Simulation summary

| Crystal | Space group | System | Functional | Remark | Result | measured |
|---|---|---|---|---|---|---|
| CuKN₂Ti | P4̄m2, tetragonal | +1% equibiaxial strain in (001), other strain components zero | GGA-PBEsol | without LO-TO splitting | highest optical phonon frequency at Γ 529 1/cm | - |
| WMoSe3Te | P3m1 | - | revTPSS | - | computed minimum vertical band gap 0.630 eV | - |
| Al₅AsP₄ | Imm2, orthorhombic | -3% uniaxial strain parallel to [100] | GGA-PBEsol | - | computed bandgap energy 0.97 eV | - |
| FeH₂O₂ | - | sheet, biaxial in-plane strain ε = -1% | DFT-LDA | - | minimum optical phonon frequency ω_min at the Γ point (imaginary modes negative) 252.8 1/cm | - |
| CoPd2Ni | Cm | - | LDA (VWN) | - | magnetic moment per atom 0.79 Bohr magnetons per atom | - |
| CuO₈V₃Y | P3m1, trigonal | - | r²SCAN | - | magnetic moment per atom 0.23 Bohr magnetons per atom | - |
| cubic perovskite yttrium orthoaluminate | - | at a pressure of 2.5 GPa | SevenNet-l3i5 (machine-learned potential) | - | volume 10.2 Å³ per atom | YAlO3 (P63/mmc) at ambient pressure: volume = 12.34 Å³/atom (diffraction) |
| N₃TaW₂ | Amm2, orthorhombic | - | MACE-MPA-0 (machine-learned potential) | - | volume 10.2 Å³ per atom | - |
| BiGeSbTe₄ | - | sheet, biaxial in-plane strain ε = +1% | HSE | - | computed minimum vertical band gap 0.742 eV | - |
| Ga₂InO₆Sc | R3, rhombohedral | - | GGA-PBEsol | - | average electron effective mass 0.28 mₑ | - |
| O₈Si₃Zr | Fmm2, orthorhombic | - | HSE06@PBE | - | computed minimum vertical band gap 6.553 eV | - |
| As₂GaIn₂P | I4̄m2, tetragonal | - | PET-MAD-S 1.6 (machine-learned potential) | - | bulk modulus K 60 GPa | - |